DFT results

crystal; symmetry; case; theory; result; lab value
C16H6S6; C2/c; at 1.5 GPa; HSE06+D3(BJ); "calculated Eg^dir 2.292 eV; directionally averaged hole effective mass (harmonic mean) 1.046 m₀"; -
Pd2BaAs2; C2/m; at 3 GPa; HSE06 hybrid DFT; calculated band gap Eg 0.00 eV; Pd2BaAs2 (P4/mmm) at ambient pressure: band gap 0 eV (a metal, no gap)
BiY2O2; I4/mmm; at 7.5 GPa; LAK; electronic density of states near the Fermi level (within about 0.2 eV) 0.108 states/eV per atom; -
NbTiAs; P4/nmm; -; SCAN+rVV10; electronic density of states near the Fermi level (within about 0.2 eV) 0.614 states/eV per atom; -